Computed values

WMoS2Se2 (P-6m2, #187), pressure: 8 GPa by PBE0 -> theoretical E_gap 1.5 eV [observed: WMoS2Se2 (alloy, P63/mmc): optical gap 1.74 eV (nanostructure, UV-Vis absorbance)]
L10 FeNi (P4/mmm), +1% biaxial strain in the (001) plane by LDA -> theoretical E_gap 0.0 eV
ordered Cd0.5Zn0.5Te (R3m, #160) by GW (G₀W₀@PBE) -> theoretical E_gap 1.6 eV
Fe13Ni3 (P4/mmm, #123) by PBE -> theoretical E_gap 0.0 eV